Calculated properties

When ScRhCoGe [F-43m] (at 15 GPa) is calculated with MS-B86bl, the calculated E<sub>gap</sub> is 0.00 eV.
Experiment gives SiP (Cmc21) a band gap of 1.71 eV. We ran rev-vdW-DF2 on SiP [R-3m] and found that its calculated E<sub>gap</sub> is 0.37 eV.
When C3Si [Pmma] is calculated with DFT (r2SCAN), the calculated E<sub>gap</sub> is 0.74 eV.
When NpSbTe [P4/nmm] is calculated with hybrid DFT (HSE06), the calculated E<sub>gap</sub> is 0.00 eV.
We ran DFT-PBEsol on Ta5Rh [Cmmm] (+3% uniaxial strain along [100], other dimensions held) and found that its calculated E<sub>gap</sub> is 0.00 eV.
We ran WC on intermetallic VMnGa [I4mm] and found that its calculated E<sub>gap</sub> is 0.00 eV.
When the lanthanum zinc silicide La<sub>3</sub>Zn<sub>4</sub>Si<sub>2</sub> [P-62m] is calculated with HSEsol+SOC, the calculated E<sub>gap</sub> is 0.00 eV.
When AgCuIn2S4 [I-42m] is calculated with hybrid DFT (HSE06), the calculated E<sub>gap</sub> is 1.22 eV.
Experiment gives Ta (Im-3m) a band gap of 0 eV (a metal, no gap). We ran DFT (r2SCAN) on α-Ta and found that its calculated E<sub>gap</sub> is 0.00 eV.
When ordered AgBS<sub>1.5</sub>Se<sub>0.5</sub> [C2] (C2 site ordering, fraction of unlike pairs = 46%) is calculated with hybrid DFT (HSE06) (remark: doubtful: a label or description may not fit the structure that was computed), the calculated E<sub>gap</sub> is 2.77 eV.
When the molybdenum zirconium tungsten carbide MoZrW<sub>2</sub>C<sub>4</sub> [P2/m] is calculated with hybrid DFT (HSE06), the calculated E<sub>gap</sub> is 0.00 eV.
We ran HSE12 on the lithium tin chloride LiSn<sub>2</sub>Cl<sub>5</sub> [P1] (under biaxial strain of +3% in the (001) plane, other dimensions fixed) and found that its calculated E<sub>gap</sub> is 3.67 eV.
We ran r2SCAN+rVV10 on the niobium tungsten selenide Nb<sub>4</sub>WSe<sub>10</sub> [R3m] (under biaxial strain of -3% in the (0001) plane) and found that its calculated E<sub>gap</sub> is 0.00 eV.
When the hafnium silicide Hf<sub>2</sub>Si [I4/mcm] (under uniaxial strain of -3% in the [100] direction) is calculated with hybrid DFT (HSE06), the calculated E<sub>gap</sub> is 0.00 eV.
When the barium gallium germanide Ba<sub>3</sub>Ga<sub>4</sub>Ge<sub>2</sub> [C2/m] (under biaxial strain of +0.75% in the (001) plane) is calculated with DFT-PBEsol, the calculated E<sub>gap</sub> is 0.00 eV.
When intermetallic Ni<sub>2</sub>CuSn [F-43m] is calculated with LAK, the calculated E<sub>gap</sub> is 0.00 eV.
When BiAs<sub>2</sub>Te<sub>3</sub> [P-3m1] ([1-100]–[0001] shear strain: +3.6%) is calculated with DFT (LDA), the calculated E<sub>gap</sub> is 0.00 eV.
When the cesium lithium zirconium fluoride CsLiZrF<sub>6</sub> [P312] (under biaxial strain of +3% in the (0001) plane) is calculated with SG4, the calculated E<sub>gap</sub> is 6.99 eV.
We ran DFT (LDA) on the lead cadmium telluride PbCdTe<sub>2</sub> [Amm2] and found that its calculated E<sub>gap</sub> is 0.00 eV.
When the calcium ruthenium oxide CaRuO<sub>4</sub> [I4<sub>1</sub>/amd] is calculated with vdW-DF2, the calculated E<sub>gap</sub> is 0.58 eV.
We ran HSEsol on In2PSb [P-4m2] and found that its calculated E<sub>gap</sub> is 0.00 eV.
When Ge2H12B2N2 [P21/c] is calculated with SCAN, the calculated E<sub>gap</sub> is 4.30 eV.
We ran hybrid DFT (HSE06) on Hf3S2Te4 [P3m1] and found that its calculated E<sub>gap</sub> is 0.00 eV.
When Ir5Ge [C2/m] is calculated with DFT (r2SCAN), the calculated E<sub>gap</sub> is 0.00 eV.
We ran DFT (LDA) on the bismuth iodide BiI<sub>2</sub> [C2/m] and found that its calculated E<sub>gap</sub> is 0.62 eV.
When Lu<sub>8</sub>O<sub>8</sub>H<sub>7</sub>F [R3m] (at a pressure of 15 GPa) is calculated with DD-r2SCANH, the calculated E<sub>gap</sub> is 5.17 eV.
When the strontium indium oxide Sr<sub>6</sub>In<sub>2</sub>O [Fm-3m] ([111] axis strained by +1%, remaining dimensions unchanged) is calculated with DFT (LDA), the calculated E<sub>gap</sub> is 0.00 eV.
We ran r2SCAN+rVV10 on the tin platinum molybdenum sulfide SnPt<sub>2</sub>MoS<sub>8</sub> [P2/m] and found that its calculated E<sub>gap</sub> is 0.00 eV.
We ran HISS on the rubidium chloride RbCl<sub>2</sub> [I4/mmm] (under biaxial strain of +3% in the (110) plane) and found that its calculated E<sub>gap</sub> is 5.23 eV.
When the cobalt nickel vanadium selenide CoNiV<sub>4</sub>Se<sub>8</sub> [P-1] (at a pressure of 15 GPa) is calculated with DFT (r2SCAN), the calculated E<sub>gap</sub> is 0.00 eV.
In experiments on LaAlO3 (R-3c), the band gap is 5.6 eV (single crystal, optical measurement). When cubic LaAlO<sub>3</sub> [Pm-3m] is calculated with DFT-PBEsol, the calculated E<sub>gap</sub> is 3.43 eV.
When PbZnSeTe [P2/m] is calculated with vdW-DF2, the calculated E<sub>gap</sub> is 0.00 eV.